Calculated properties

compound  symmetry  system  method  result  experiment
sodium niobium nitride NaNbN2  R-3m  -  r2SCAN  density ρ 5.031 g cm⁻³; avg. NN distance rNN 2.204 Å; a-axis lattice constant 3.125 Å; c 16.85 Å; average distance from the Nb site to its 6 nearest neighbors 2.109 Å  a = 3.144, c = 16.942 Å (single crystal, single-crystal diffraction)
magnesium oxide  -  shear strain of +2.25% between the [001] and [110] directions  HSE06@PBE  theoretical electronic band gap 6.4 eV  unstrained MgO (rock-salt, Fm-3m): band gap 7.8 eV (approximate)
gallium phosphide  -  -  PBEsol on HSE06 bands with spin–orbit coupling  direction-averaged μe at 300 K 279.2 cm²/Vs; mean mobility of electrons parallel to the strained plane at T = 300 K 279.2 cm²/Vs; mobility of electrons along the normal to the strained plane at T = 300 K 279.2 cm²/Vs; Tr(μh)/3 at T = 300 K 240.2 cm²/Vs; mean in-plane hole mobility at 300 K (plane of strain) 240.2 cm²/Vs; out-of-plane hole mobility at 300 K (normal to the strain plane) 240.2 cm²/Vs  electron mobility 200 cm²/(V s) (zincblende, 300 K, donor density about 1e15 cm-3), hole mobility 150 cm²/(V s) (298 K)
lithium palladium oxide Li2PdO2  Immm  -2.25% [010] uniaxial strain  PBEsol  atomic volume 10 Å^3/atom  unstrained Li2PdO2 (Immm): volume 10.41 Å³/atom (diffraction)
cubic diamond (carbon)  -  -  PBEsol  Voigt–Reuss–Hill shear modulus 529.2 GPa; Young's modulus (Voigt–Reuss–Hill average) 1140 GPa; single-crystal elastic constant C11 1070 GPa; single-crystal elastic constant C12 139.5 GPa; single-crystal elastic constant C44 576.7 GPa  shear modulus 532.6 GPa (diamond, single crystal, GHz-ultrasonic interferometry), Young's modulus 1200 GPa (diamond, approximate value), C11 1079 GPa (diamond, single crystal, 298 K, adiabatic), C12 125.2 GPa (diamond), C44 577 GPa (diamond, 293 K)
D022 titanium trialuminide  -  +2% [110] uniaxial strain  PBE  N(E) within ~0.2 eV of EF 0.477 states/eV per atom; average vF 4.338 10⁵ m/s; strain-induced change in total energy 4.438 meV atom⁻¹; σ (uniaxial, tension positive) 4.707 GPa  -
calcite calcium carbonate  -  pressure: 5 GPa  HSE06@PBE  theoretical electronic band gap 7.3 eV  -
famatinite-type InGa3P4  I-42m  on the lattice of InAl3P4  HSE06@PBE  theoretical Eg^dir 2.125 eV  -
pyrite-type magnesium ditelluride  Pa-3  -  PBEsol  atomic volume 29 Å^3/atom  volume 28.89 Å³/atom (diffraction)
zirconium tantalum carbide ZrTaC2  P4/mmm  -  r2SCAN  formation enthalpy -0.9 eV per atom  -
AlSrGeH  P3m1  +2% (0001) biaxial strain, out-of-plane dimension fixed  PBE  conduction-band effective mass 0.22 m₀  -
rock-salt NbC  Fm-3m  -  PBEsol  ρ(300 K) 18 uOhm cm  resistivity 51.1 μΩ cm (298 K)